Computed values

Formula & Symmetry & System & measured & Theory & Remark & Result \\
\hline
SiO2 & C2/c & -1.6% biaxial strain in the (010) plane & unstrained SiO2 (C2/c): volume = 17.22 Å³/atom (diffraction) & Tersoff (force field) & - & atomic volume 15.6 A^3/atom \\
LiF & Fm-3m & +0.8% uniaxial strain along [001] & unstrained LiF (Fm-3m): band gap = 13.7 eV (single crystal, direct) & HSE06@PBE & - & theoretical bandgap energy 11.42 eV \\
Hf2SSe3 & P3m1 & - & - & PBE+D3(BJ) & - & atomic volume 23.6 A^3/atom \\
MnFeNi2 & I-4m2 & - & - & PBEsol & not the ground state & unit-cell parameter a 3.473 Å; lattice constant c 6.806 Å; D_calc 9.229 g/cm^3; average nearest-neighbor distance 2.431 Å; smallest first-neighbour distance of manganese 2.431 Å; distance from manganese to the furthest atom in its first coordination sphere 2.456 Å \\
Cd3MnAs2I2 & P3m1 & spins ferromagnetic & - & LDA & - & highest spin moment of any atom 3.895 Bohr magnetons \\
CoVRhO4 & Imma & - & - & PBE+U & - & atomic volume 11.2 A^3/atom \\
cubic perovskite SrTaO3 & - & - & - & PBE & doubtful & DOS within ~0.2 eV of EF 0.228 states/eV per atom \\
Ge3Hf3N8 & C2 & - & - & PET-OMat-S (machine-learned potential) & - & atomic volume 12.8 A^3/atom \\
bismuth antimonate & Cmmm & - & BiSbO4 (C2/c): volume = 12.86 Å³/atom (293 K, diffraction) & CHGNet 0.3.0 (machine-learned potential) & - & atomic volume 14.7 A^3/atom \\
Rb4Mn3CuF12 & Amm2 & - & - & PBE+U & - & unit-cell parameter a 4.282 Å; unit cell dimension b 8.542 Å; lattice constant c 17.01 Å \\
VW4N5 & P-6m2 & - & - & PBE & - & DOS within ~0.2 eV of EF 0.459 states/eV per atom \\
NbNF & Cmmm & - & - & PET-MAD-S 1.6 (machine-learned potential) & - & arithmetic mean of the Voigt and Reuss shear moduli 74.93 GPa; VRH Young's modulus 198.3 GPa \\
strontium nitride iodide & R-3m & - & - & PBE+D3(BJ) & - & ΔHf -1.33 eV atom⁻¹ \\
GeSi7C8 & P3m1 & - & - & HSE06@PBE & - & theoretical bandgap energy 2.91 eV \\
NiO & R-3m & +1.2% uniaxial strain along [0001] & unstrained NiO (Fm-3m): volume = 9.08 Å³/atom (diffraction) & MACE-MPA-0 (machine-learned potential) & - & atomic volume 9.6 A^3/atom \\
Ga3AlO6 & Cm & +0.75% shear, axes [100] and [010] & - & PBEsol & - & electron effective mass m* 0.27 m_e \\
Rh & Fm-3m & - & bulk modulus = 270 GPa & optB88-vdW & - & incompressibility 258 GPa \\
Cd2ZnSe3 & P3m1 & - & - & LDA & - & incompressibility 67 GPa \\
WSeO6 & P4mm & - & - & r2SCAN & - & electron effective mass m* 0.75 m_e \\
TiMoS4 & P-6m2 & - & - & r²SCAN+D3(BJ) & - & unit-cell parameter a 3.243 Å; lattice constant c 12.14 Å; D_calc 4.086 g/cm^3; average nearest-neighbor distance 2.413 Å; smallest first-neighbour distance of titanium 2.408 Å; distance from titanium to the furthest atom in its first coordination sphere 2.408 Å \\
Fe2Co3Ni3 & Fmmm & - & - & PET-OMat-S (machine-learned potential) & without LO-TO splitting & highest Γ-point phonon frequency 301 cm-1 \\
BaNi2As2 & C2/m & - & - & LDA & - & DOS within ~0.2 eV of EF 0.748 states/eV per atom \\
Hf5Al2C3 & R-3m & - & - & PET-OMAD-S (machine-learned potential) & - & C44 97.52 GPa \\
lead zirconate titanate 50/50 & P4/mmm & - & - & PBE & doubtful: it includes the strain energy of another functional's geometry & ΔHf -2.35 eV atom⁻¹ \\
dhcp Al & P63/mmc & started as P63/mmc & - & PBEsol & doubtful & mean magnitude of the group velocity on the Fermi surface 13.04 10⁵ m/s \\
PbRuAs2 & R3m & external pressure of 4 GPa & - & PBEsol & - & atomic volume 23.6 A^3/atom \\
Ga3PAs2 & Cm & uniaxial [001] strain of -2.4% & - & rev-vdW-DF2 & - & electron effective mass m* 0.04 m_e \\
MgCNi3 & Pm-3m & -1.6% (001) biaxial strain & - & PBEsol & - & atomic volume 10.5 A^3/atom \\
CdInGaO4 & Imma & -0.75% (100) biaxial strain & - & PBE & - & hole effective mass mh* harmonically averaged over directions 1.398 m_e; strain energy 1.263 meV/atom; half-trace of the in-plane stress tensor (compression negative) -1.852 GPa \\
InAl3O6 & R32 & R3 ordered phase, 38% dissimilar pairs & - & LDA & doubtful: it includes the strain energy of another functional's geometry & total energy minus that of the R3 configuration in which 50% of pairs are unlike 10.79 meV/atom \\
Fe2CoPd2 & I4mm & - & - & WC & doubtful: it includes the strain energy of another functional's geometry & ΔHf -0.02 eV atom⁻¹ \\
Ba3Ti2PbO9 & Amm2 & external pressure of 4 GPa & - & mBJ & - & theoretical lowest direct bandgap 2.451 eV \\